When unstrained Hg (solid, R-3m) is measured, the density is 14.19 g/cm³. At the r²SCAN level, hexagonal mercury (P6/mmm) (under uniaxial strain of +0.8% in the [0001] direction) shows a unit-cell parameter a of 5.436 Å, a length of lattice vector c of 3.228 Å, a ρ of 12.10 g cm⁻³, a mean distance to the closest neighbouring atom of 3.168 Å, a shortest Hg nearest-neighbour distance of 3.138 Å and a longest Hg bond length in the first coordination shell of 3.529 Å. At the rVV10 level, hexagonal ReWS4 (P-6m2) (1 GPa) shows a unit-cell parameter a of 3.228 Å, a length of lattice vector c of 12.11 Å, a ρ of 7.572 g cm⁻³, a mean distance to the closest neighbouring atom of 2.430 Å and a ⟨d_NN⟩ (S site, 3-fold coordination) of 2.430 Å. At the PBEsol level, orthorhombic W6Nb (Fmmm) (under uniaxial strain of -3% in the [100] direction) shows a unit-cell parameter a of 3.070 Å, a lattice constant b of 4.514 Å, a length of lattice vector c of 31.73 Å, a ρ of 18.07 g cm⁻³, a mean distance to the closest neighbouring atom of 2.716 Å and a shortest W nearest-neighbour distance of 2.710 Å. Measurements on Al2Cu (θ, tetragonal, I4/mcm) find a density of 4.34 g/cm³. According to PBEsol, Al2Cu (C2/m) has a unit-cell parameter a of 8.627 Å, a lattice constant b of 2.823 Å, a length of lattice vector c of 7.632 Å, a ρ of 4.548 g cm⁻³, a mean distance to the closest neighbouring atom of 2.619 Å and a β angle of the conventional unit cell of 112.6 °. In the lab, HoAs (Fm-3m) shows a = 5.769 Å (diffraction). According to PBEsol, rock salt holmium arsenide (remark: not the ground state) has a unit-cell parameter a of 5.725 Å, a ρ of 8.488 g cm⁻³, a mean distance to the closest neighbouring atom of 2.863 Å, a shortest Ho nearest-neighbour distance of 2.863 Å and a longest Ho bond length in the first coordination shell of 2.863 Å. According to PBE, triclinic Nb2ScYO8 (P1) has a unit-cell parameter a of 5.145 Å, a lattice constant b of 5.150 Å, a length of lattice vector c of 5.379 Å, a ρ of 5.275 g cm⁻³, a mean distance to the closest neighbouring atom of 2.014 Å and a shortest Y nearest-neighbour distance of 2.202 Å. According to PBEsol, monoclinic GaIn3P3Sb (Pm) (under uniaxial strain of +1% in the [010] direction) has a unit-cell parameter a of 7.244 Å, a lattice constant b of 4.220 Å, a length of lattice vector c of 7.281 Å, a ρ of 4.966 g cm⁻³, a mean distance to the closest neighbouring atom of 2.504 Å and a shortest P nearest-neighbour distance of 2.406 Å. At the PBE+D3(BJ) level, VW2NbS8 (P3m1) (+1.5% biaxial strain in the (0001) plane) shows a unit-cell parameter a of 3.235 Å, a length of lattice vector c of 23.74 Å, a ρ of 5.929 g cm⁻³, a mean distance to the closest neighbouring atom of 2.417 Å, a shortest V nearest-neighbour distance of 2.367 Å and a longest V bond length in the first coordination shell of 2.372 Å. According to PBE+U, trigonal CrAgBaF6 (P-31c) has a unit-cell parameter a of 5.919 Å and a length of lattice vector c of 10.52 Å. According to PBE, trigonal GeSiCSn (P3m1) (under uniaxial strain of -0.8% in the [11-20] direction) has a unit-cell parameter a of 3.749 Å, a length of lattice vector c of 6.248 Å, a ρ of 5.080 g cm⁻³, a mean distance to the closest neighbouring atom of 2.117 Å, a shortest C nearest-neighbour distance of 1.919 Å and a longest C bond length in the first coordination shell of 1.919 Å. According to PBEsol, rhombohedral sodium hexafluorophosphate (R-3) (remark: doubtful) has a unit-cell parameter a of 5.169 Å. According to PBEsol, rhombohedral HgCdSTe (R3m) has a unit-cell parameter a of 4.368 Å, a length of lattice vector c of 21.46 Å, a ρ of 6.642 g cm⁻³, a mean distance to the closest neighbouring atom of 2.598 Å, a shortest Hg nearest-neighbour distance of 2.623 Å and a longest Hg bond length in the first coordination shell of 2.806 Å.